| crystal | space group | case | measured | method | result |
|---|---|---|---|---|---|
| Gd2PdAl6Si4 | R-3m | - | - | DFT (r2SCAN) | mass density 4.54 g/cc; decomposition energy (negative if stable) -10 meV per atom; cohesive energy 4.52 eV per atom; density of states at the Fermi energy 0.24 per eV per atom |
| Sc2RuRh | Fm-3m | (111) surface plane | - | DFT (r2SCAN) | vacuum work function 3.72 eV |
| α-Al2O3 | R-3c | interstitial Li | - | DFT (r2SCAN) | partial atomic volume of a single added Li atom 11.6 Å³; ΔM_tot of the cell on adding one Li atom 0.00 Bohr magnetons |
| G-lanthanum pyrosilicate | P21/c | - | La2Si2O7 (P-1): volume 13.17 Å³/atom (diffraction) | r²SCAN+rVV10 | volume 14.1 Å³/atom |
| Ca2ZnF6 | P-31m | - | - | r²SCAN+rVV10 | mass density 3.57 g/cc; decomposition energy (negative if stable) 141 meV per atom; cohesive energy 4.86 eV per atom |
| SrLaAuSi3 | Fmmm | (110) surface plane | - | DFT (r2SCAN) | vacuum work function 3.24 eV |
| Zn3Ga2Se6 | C2 | (100) surface plane | - | DFT (r2SCAN) | surface energy per unit area 0.47 J/m² |
| beta-Ta3Ge | - | (100) surface plane | - | r²SCAN+rVV10 | surface energy per unit area 2.95 J/m² |
| Ti2V4O9 | P-3c1 | - | - | r²SCAN+U+rVV10 | volume 10.2 Å³/atom |
| CuZr12Sn3O32 | I-43m | - | - | DFT (r2SCAN) | maximum on-site magnetic moment 1.05 Bohr magnetons; J_s 0.00 T; min(E_non-FM) − E_FM -9 meV per magnetic atom |
| Hg16CdBe15Te32 | I-4 | - | - | HSEsol | calculated band gap including spin-orbit coupling 1.52 eV; mass density 7.11 g/cc; decomposition energy (negative if stable) 20 meV per atom |
| ScGaO3 | C2/m | element: O, face: (0 1 0) | - | DFT (r2SCAN) | surface oxygen vacancy formation energy 3.32 eV |